DFT results

We ran PBEsol on Pb3SrS4 [R-3m] and found that its average volume per atom is 26.0 Å3/atom. When GaAlNP [P1] (+1.5% uniaxial strain parallel to [100]) is calculated with HSE06, the average volume per atom is 15.4 Å3/atom. We ran r²SCAN on GaLaAgCa [F-43m] and found that its average volume per atom is 26.1 Å3/atom. Experiment gives SiO2 (P3221) a volume of 12.58 Å³/atom (298 K, diffraction). When quartz (SiO2) [P3_221] is calculated with LDA, the average volume per atom is 12.3 Å3/atom. We ran r2SCAN+rVV10 on W2NbS4Te2 [Cm] (at a pressure of 1.5 GPa) and found that its average volume per atom is 20.3 Å3/atom. Measurements on Ta2O5 (Pmmm) at ambient pressure find a volume of 12.73 Å³/atom (diffraction). We ran LDA on Ta2O5 [Cmmm] (at 6 GPa) and found that its average volume per atom is 13.2 Å3/atom. When IrPt3Sn8 [Pm-3m] is calculated with PBEsol, the average volume per atom is 22.0 Å3/atom. When ZrSc3 [P-6m2] is calculated with r²SCAN, the average volume per atom is 24.5 Å3/atom. We ran PET-OMAD-S (machine-learned potential) on Zn2PdBa [R3m] and found that its average volume per atom is 23.4 Å3/atom. We ran SevenNet-0 (machine-learned potential) on GeSnTeSe [Cm] (remark: doubtful: it relaxed to a cell whose proportions differ from the given one's by over 8%) and found that its average volume per atom is 29.3 Å3/atom. When PdCsO6Cl [P312] is calculated with HSE06, the average volume per atom is 15.2 Å3/atom. When YCl [R-3m] is calculated with r²SCAN, the average volume per atom is 29.2 Å3/atom. We ran MACE-MPA-0+D3(BJ) (machine-learned potential) on Hg2Cd3Se3Te2 [Cm] and found that its average volume per atom is 31.5 Å3/atom. In experiments on Zr2Si (I4/mcm), the volume is 19.29 Å³/atom (diffraction). When Zr2Si [I4/mcm] is calculated with BLYP, the average volume per atom is 20.3 Å3/atom. We ran HSE06 on AlGaCaSe4 [Cmcm] and found that its average volume per atom is 26.5 Å3/atom. We ran rSCAN on In2Sc6O [Fm-3m] and found that its average volume per atom is 20.0 Å3/atom. When MgLi2I4 [Cmmm] is calculated with PET-OMAD-S+D3(BJ) (machine-learned potential), the average volume per atom is 27.0 Å3/atom. When CoAuSe2 [P6_3/mmc] is calculated with PET-MAD-S 1.6 (machine-learned potential), the average volume per atom is 19.4 Å3/atom. In experiments on unstrained SnCdLi2S4 (Pmn21), the volume is 22.48 Å³/atom (296 K, diffraction). We ran PBEsol on SnCdLi2S4 [I-42m] (biaxial ε∥ = -3%, (001) plane) and found that its average volume per atom is 21.7 Å3/atom. When MoNbVP3 [R3] is calculated with r²SCAN, the average volume per atom is 14.6 Å3/atom. When Hf4SSe5Te2 [Pm] is calculated with rVV10, the average volume per atom is 26.8 Å3/atom. We ran PET-OMat-S (machine-learned potential) on InNa2CsCl6 [R3] and found that its average volume per atom is 30.3 Å3/atom. We ran LDA on CuNiTiSi2 [I-4m2] and found that its average volume per atom is 12.6 Å3/atom. Experiment gives SnCu3 (Cmcm) a volume of 14.28 Å³/atom (293 K, diffraction). When SnCu3 [P6_3/mmc] is calculated with r2SCAN+SOC, the average volume per atom is 14.1 Å3/atom. We ran PET-OMat-S (machine-learned potential) on InRh2NbTa [Cmcm] and found that its average volume per atom is 17.2 Å3/atom. When IrCa2H5 [I4mm] is calculated with HSE06, the average volume per atom is 11.8 Å3/atom. When Sn2S2SeTe [P3m1] is calculated with r2SCAN+rVV10, the average volume per atom is 26.1 Å3/atom. In experiments on unstrained AlAgS2 (I-42d), the volume is 20.80 Å³/atom (diffraction). We ran PBEsol on chalcopyrite AlAgS2 (+2% uniaxial strain parallel to [001]) and found that its average volume per atom is 20.8 Å3/atom. When Ag (Fm-3m) is measured, the volume is 17.06 Å³/atom (diffraction). We ran r²SCAN on Ag [R-3m] and found that its average volume per atom is 17.3 Å3/atom. We ran LDA on GeSb2Te4 [R3m] (+3% uniaxial strain along [11-20]) and found that its average volume per atom is 30.6 Å3/atom. We ran r²SCAN on CaAg5Mg [I-4m2] and found that its average volume per atom is 19.8 Å3/atom. When Au3Pt [P4/mmm] is calculated with PET-OMat-S (machine-learned potential), the average volume per atom is 17.3 Å3/atom.